| Formula | Symmetry | Case | Method | Atomic volume [Å^3/atom] | experimental value |
|---|---|---|---|---|---|
| CsGeBr₃ (cesium germanium tribromide) | P4/mmm | - | r²SCAN | 34.1 | - |
| TiRu3CN3 | P3m1 | - | MACE-MPA-0 (machine-learned potential) | 10.6 | - |
| C10H8BrN3O2 | P21/m | +2% biaxial strain in the (001) plane | r2SCAN+D3(BJ) | 10.9 | unstrained C10H8BrN3O2 (P21/m): volume = 11.20 Å³/atom (250 K, diffraction) |
| ZrPd₃ | Pm3̄m | - | LDA | 15.2 | ZrPd3 (P63/mmc): volume = 15.74 Å³/atom (diffraction) |
| chalcopyrite CuBSe₂ | I4̄2d | pressurized to 3 GPa | GGA-PBEsol | 16.2 | - |
| LaVMnP₂ | I4̄m2 | - | GGA-PBEsol | 16.7 | - |
| Sr₃PbTi₂O₉ | P3̄m1 | - | GGA-PBEsol | 12.8 | - |
| TiNb₃Co₂Si₄ | C2 | - | r²SCAN | 13.9 | - |
| Cu₂GeS₃ (copper germanium sulfide) | Imm2 | pressurized to 5 GPa | r²SCAN | 17.3 | - |
| CdSn₂S₃ | I4/mmm | atomic ordering with I4/mmm symmetry | r2SCAN+rVV10 | 23.2 | - |
| Pd₃Ni₃Ag₂AuSn₆ | R3 | - | PET-OMAD-S (machine-learned potential) | 17.7 | - |
| ordered SnSe₀.₈Te₀.₂ | Immm | - | GGA-PBEsol | 27.3 | - |
| Cu4Zn2SiGeSe4Te4 | Amm2 | - | MACE-MPA-0 (machine-learned potential) | 25.0 | - |
| NiAg₆Al | P4/mmm | - | MACE-MPA-0 (machine-learned potential) | 16.7 | - |
| Cs₂RbRhO₆ | Fm3̄m | - | GGA-PBEsol | 18.7 | - |
| Li₃PSe₄ (lithium tetraselenophosphate) | Pmn2₁ | - | PET-MAD-S 1.6+D3(BJ) (machine-learned potential) | 22.4 | - |
| Cs₃In₃Sb₂ | R3̄m | - | PET-MAD-S 1.6 (machine-learned potential) | 39.0 | - |
| hexagonal cadmium telluride | - | (101̄0) biaxial strain, ε = +1.6% | bond-order (force field) | 34.7 | unstrained CdTe (F-43m): volume = 34.01 Å³/atom (diffraction) |
| In4ZrTe4 | P-1 | - | N12 | 30.2 | - |
| orthorhombic iron disilicide | - | - | PET-MAD-S 1.6 (machine-learned potential) | 12.1 | volume = 12.54 Å³/atom (diffraction) |
| Sn2TeSe6 | C2/m | - | r2SCAN+rVV10 | 27.0 | - |
| Pt₃Ni₄ | Immm | magnetic moments reversed on every other (110) plane | GGA-PBEsol | 12.4 | - |
| D1a WNi₄ | - | - | MACE-MPA-0 (machine-learned potential) | 11.8 | volume = 11.67 Å³/atom (diffraction) |
| C6H16B2Cl4N2 | P-1 | +1.5% biaxial strain in the (001) plane | rVV10 | 9.9 | - |